First-principles data

formula	space group	case	method	computed Eg [eV]	measured
wurtzite GaSb	P63mc	-1% biaxial strain in the (0001) plane	PBE0	1.57	GaSb (P63mc): band gap 0.84 eV (nanostructure, monochromated valence EELS onset)